Calculated properties

WMo<sub>2</sub>N<sub>3</sub> (space group P6<sub>3</sub>/mmc, #194), external pressure of 5 GPa by PBEsol -> electronic density of states near the Fermi level (within about 0.4 eV) 0.444 states/eV per atom
TaNbO5 (space group Pmm2), +2% biaxial strain in the (100) plane by PBE -> lattice constant a 3.801 angstrom, b 13.33 angstrom, lattice parameter c 4.031 angstrom, density 5.755 g/cc, mean nearest-neighbour distance 1.880 angstrom, d<sub>min</sub>(Nb–first shell) 1.783 angstrom
Ti<sub>4</sub>AlSi<sub>3</sub> (space group I4/mmm, #139) by PET-MAD-S 1.6 (machine-learned potential) -> atomic volume 15 Å3/atom
Hf2Zr3O10 (space group R-3m), at 5 GPa by SevenNet-0+D3(BJ) (machine-learned potential) -> atomic volume 11 Å3/atom
InZnAs (space group F-43m, #216) by SevenNet-l3i5 (machine-learned potential) -> formation energy from the elements 0.1 eV atom⁻¹
LaYAl2O6 (space group P4/mmm), +1.6% uniaxial strain along [001], other dimensions held by PBEsol -> mean nearest-neighbour distance 2.023 angstrom, d<sub>min</sub>(Al–first shell) 1.864 angstrom, largest Al–ligand distance in the first coordination shell 1.889 angstrom
SnGe3O8 (space group Immm) by PBE (remark: doubtful) -> average electron effective mass 0.19 m0
zinc-blende InAs (space group F-43m), -2.4% biaxial strain in the (001) plane, other dimensions held by PBEsol (remark: without LO-TO splitting) -> highest optical phonon frequency at Γ 227 cm^-1; vs observed: unstrained InAs (F-43m): highest zone-centre phonon = 216.3 cm⁻¹ (Raman line scan)